With r2SCAN+SOC, we obtain for wolframite indium tantalate [P2/c] (uniaxial strain ε = -0.5% along [010]) a volume of 12.1 Å³/atom. When unstrained InTaO4 (P2/c) is measured, the volume is 11.98 Å³/atom (diffraction).
With SevenNet-l3i5 (machine-learned potential), we obtain for gallium tantalate (GaTaO4) [Cmmm] (+3% [010] uniaxial strain, lateral dimensions fixed) an energy relative to the unstrained cell of 6.343 meV/atom and a uniaxial stress, positive in tension of 5.589 GPa.
Calculations on Sn3SSe2 [C2/c] with r2SCAN+rVV10 yield a volume of 25.9 Å³/atom.
With PET-OMat-S+D3(BJ) (machine-learned potential), we obtain for As1 Ca1 Mg2 N1 [P4/mmm] a shear modulus (Hill average) of 63.50 GPa, a Young's modulus (Hill average) of 150.7 GPa, an elastic constant C11 of 162.1 GPa, an elastic constant C12 of 62.08 GPa, an elastic constant C13 of 27.17 GPa and an elastic constant C33 of 166.8 GPa.
With PBEsol, we obtain for Er1 Na1 Se2 [R-3m] a volume of 24.7 Å³/atom.
Calculations on Au1 Ba1 Zn2 [R-3m] with TM yield a density of states within about 0.2 eV of the Fermi level of 0.700 states/eV per atom and a mean Fermi velocity of 4.986 10⁵ m/s.
Calculations on Ti1 Zn3 [P4/mmm] with r2SCAN yield a phonon-limited resistivity at 300 K of 12.6 μΩ cm.
Calculations on C2 Ti1 W1 [R3m] with SevenNet-0 (machine-learned potential) yield a bulk modulus of 313 GPa.
Calculations on Co3 V1 Zn2 [P4/mmm] with SOGGA yield a density of states within about 0.2 eV of the Fermi level of 0.643 states/eV per atom, a shear modulus (Hill average) of 88.53 GPa, a Young's modulus (Hill average) of 232.8 GPa, an elastic constant C11 of 284.4 GPa, an elastic constant C12 of 198.6 GPa and an elastic constant C13 of 161.7 GPa.
Calculations on As4 B3 Sb1 [P-4m2] with LDA yield a volume of 16.7 Å³/atom.
Calculations on ordered Ga0.75Al0.25N [P-43m] (uniaxial strain ε = +0.8% along [001]) with GFN1-xTB (tight binding) yield an energy relative to the unstrained cell of 0.252 meV/atom and a uniaxial stress, positive in tension of 0.784 GPa.
Calculations on Au1 Hf1 In1 [F-43m] (-1% biaxial strain parallel to (001)) with PET-OMat-S (machine-learned potential) yield an energy relative to the unstrained cell of 2.331 meV/atom and a mean in-plane stress, positive in tension of -1.658 GPa.